BaFeGaAl2 (space group P4/mmm) was studied in DFT-r2SCAN, where its d ln μ/d ln V of the magnetic moment μ equals 2.84 and its inverse volume compressibility equals 58.1 GPa.
Mn₂Pd₅Pt₂ (space group No. 2) was studied in DFT-r2SCAN, where its d ln μ/d ln V of the magnetic moment μ equals 0.36 and its inverse volume compressibility equals 178 GPa.
Within DFT-r2SCAN, SrCoNiGe₂ (space group No. 119) is found to have a d ln μ/d ln V of the magnetic moment μ of 0.74 and an inverse volume compressibility of 67.5 GPa.
MAB phase Mn2AlB2 (space group Cmmm) was studied in DFT-r2SCAN, where its d ln μ/d ln V of the magnetic moment μ equals 2.31 and its inverse volume compressibility equals 130 GPa.
Within DFT-r2SCAN, Y₄Mg₃Zn (space group No. 123) is found to have a d ln μ/d ln V of the magnetic moment μ of 0.83 and an inverse volume compressibility of 47.5 GPa.
V₆CoGe (space group No. 200) was studied in DFT-r2SCAN, where its d ln μ/d ln V of the magnetic moment μ equals 7.54 and its inverse volume compressibility equals 196 GPa.
Ta₅Co (space group No. 12) was studied in DFT-r2SCAN, where its d ln μ/d ln V of the magnetic moment μ equals 1.67 and its inverse volume compressibility equals 202 GPa.
La₂Ni₃IrAs₄ (space group No. 115) was studied in DFT-r2SCAN, where its d ln μ/d ln V of the magnetic moment μ equals 1.24 and its inverse volume compressibility equals 130 GPa.
Within r2SCAN+U, Ag₄FeF₈ (space group No. 12) is found to have a d ln μ/d ln V of the magnetic moment μ of 0.03 and an inverse volume compressibility of 30.0 GPa.
Pd₇Pt (space group No. 225) was studied in DFT-r2SCAN, where its d ln μ/d ln V of the magnetic moment μ equals 2.41 and its inverse volume compressibility equals 190 GPa.
In the lab, CrTaO4 (alloy, P42/mnm) shows a bulk modulus of 181 GPa. Within r2SCAN+U, chromium(III) tantalate (space group No. 109) is found to have a d ln μ/d ln V of the magnetic moment μ of 0.23 and an inverse volume compressibility of 232 GPa.
Within DFT-r2SCAN, Y₄Co₄Al (space group No. 12) is found to have a d ln μ/d ln V of the magnetic moment μ of 1.93 and an inverse volume compressibility of 74.5 GPa.
Within r2SCAN+rVV10, La₆RuBi₂ (space group No. 189) is found to have a d ln μ/d ln V of the magnetic moment μ of 1.37 and an inverse volume compressibility of 48.7 GPa.
CoNi₄Pt₃ (space group No. 123) was studied in DFT-r2SCAN, where its d ln μ/d ln V of the magnetic moment μ equals 0.99 and its inverse volume compressibility equals 227 GPa.
Hf2CrAl3 (space group R-3m) was studied in DFT-r2SCAN, where its d ln μ/d ln V of the magnetic moment μ equals 1.00 and its inverse volume compressibility equals 123 GPa.
Sr₃Ta₂MoO₉ (space group No. 164) was studied in r2SCAN+U, where its d ln μ/d ln V of the magnetic moment μ equals 0.70 and its inverse volume compressibility equals 182 GPa.
Within DFT-r2SCAN, MgFeIn₄ (space group No. 51) is found to have a d ln μ/d ln V of the magnetic moment μ of 1.13 and an inverse volume compressibility of 49.6 GPa.
Within DFT-r2SCAN, CuTi(PO₄)₂ (space group No. 11) is found to have a d ln μ/d ln V of the magnetic moment μ of 0.04 and an inverse volume compressibility of 38.7 GPa.
Within DFT-r2SCAN, MgPtTaO₆ (space group No. 102) is found to have a d ln μ/d ln V of the magnetic moment μ of 0.34 and an inverse volume compressibility of 196 GPa.
Within DFT-r2SCAN, Fe₈Ni (space group No. 139) is found to have a d ln μ/d ln V of the magnetic moment μ of 0.49 and an inverse volume compressibility of 184 GPa.
Within DFT-r2SCAN, Ti₅Rh₆In (space group No. 10) is found to have a d ln μ/d ln V of the magnetic moment μ of 1.83 and an inverse volume compressibility of 196 GPa.
Ba₂Ti₂O₅ (space group No. 123) was studied in r2SCAN+U, where its d ln μ/d ln V of the magnetic moment μ equals 1.92 and its inverse volume compressibility equals 125 GPa.
Gd₂AlGe₆ (space group No. 12) was studied in DFT-r2SCAN, where its d ln μ/d ln V of the magnetic moment μ equals 0.05 and its inverse volume compressibility equals 80.5 GPa.
Within DFT-r2SCAN, Sc₂TiAgN (space group No. 123) is found to have a d ln μ/d ln V of the magnetic moment μ of 4.61 and an inverse volume compressibility of 125 GPa.